formula, space group, theory, result, experimental value
ZrTiAs, I4/mmm, r2SCAN meta-GGA, Drude plasma frequency 3.6 eV; rms electron speed at EF 0.45 ×10⁶ m/s; density of states at the Fermi level for both spins 0.43 per eV per atom; electron-phonon coupling strength 0.21; λtr 0.23; phonon energy ħω where cumulative λtr(ω) reaches λtr/2 25 meV, -
CaMg₂, P6₃/mmc, r2SCAN meta-GGA, Drude plasma frequency 4.2 eV; rms electron speed at EF 0.60 ×10⁶ m/s; logarithmic average phonon frequency ω_log 18 meV; Allen–Dynes root-mean-square phonon frequency ω2 20 meV; λ⟨ω²⟩ 87 meV²; median phonon energy weighted by α²F(ω)/ω 20 meV, -
TiCoPtZn, F4̄3m, DFT (PBEsol), plasma frequency per spin channel 2.1 eV; density of states at the Fermi level per spin 0.19 per eV per atom; electron–phonon coupling constant λ for each spin channel 0.26; transport EPC parameter in each spin channel 0.30, -
NiAs-type platinum monobismuthide, -, PBEsol+SOC, plasma frequency along the a axis 6.7 eV; c-axis plasma frequency 5.7 eV, -
NiSb₃, Im3̄, r2SCAN meta-GGA, Drude plasma frequency 3.9 eV; rms electron speed at EF 0.49 ×10⁶ m/s; density of states at the Fermi level for both spins 0.59 per eV per atom; electron-phonon coupling strength 0.42; λtr 0.42; phonon energy ħω where cumulative λtr(ω) reaches λtr/2 13 meV, -
LaRhSn, P6̄2m, PBEsol+SOC, Drude plasma frequency 2.6 eV; rms electron speed at EF 0.25 ×10⁶ m/s; density of states at the Fermi level for both spins 0.91 per eV per atom; electron-phonon coupling strength 0.71; λtr 0.66; phonon energy ħω where cumulative λtr(ω) reaches λtr/2 12 meV, "electron–phonon coupling constant = 0.57 (single crystal, by McMillan's formula, McMillan formula with mu* = 0.15)"
Sc₃AlO, Pm3̄m, r2SCAN meta-GGA, Drude plasma frequency 3.7 eV; rms electron speed at EF 0.37 ×10⁶ m/s; density of states at the Fermi level for both spins 0.64 per eV per atom; electron-phonon coupling strength 0.41; λtr 0.41; phonon energy ħω where cumulative λtr(ω) reaches λtr/2 26 meV, -
Ti₂GeC MAX phase, P6₃/mmc, r2SCAN meta-GGA, Drude plasma frequency 4.7 eV; rms electron speed at EF 0.51 ×10⁶ m/s; density of states at the Fermi level for both spins 0.42 per eV per atom; electron-phonon coupling strength 0.36; λtr 0.43; phonon energy ħω where cumulative λtr(ω) reaches λtr/2 22 meV, -
Sc2BC2, I4/mmm, r2SCAN meta-GGA, Drude plasma frequency 3.9 eV; rms electron speed at EF 0.45 ×10⁶ m/s; logarithmic average phonon frequency ω_log 43 meV; Allen–Dynes root-mean-square phonon frequency ω2 56 meV; λ⟨ω²⟩ 960 meV²; median phonon energy weighted by α²F(ω)/ω 40 meV, -
Ti4N3, R-3m, r2SCAN meta-GGA, plasma frequency along the a axis 3.4 eV; c-axis plasma frequency 4.1 eV, -
Heusler YAu₂In, Fm3̄m, PBEsol+SOC, Drude plasma frequency 6.1 eV; rms electron speed at EF 0.83 ×10⁶ m/s; logarithmic average phonon frequency ω_log 5.1 meV; Allen–Dynes root-mean-square phonon frequency ω2 8.2 meV; λ⟨ω²⟩ 54 meV²; median phonon energy weighted by α²F(ω)/ω 4.4 meV, -
ScSn₂, I4₁/amd, PBEsol+SOC, plasma frequency along the a axis 4.7 eV; c-axis plasma frequency 2.7 eV, -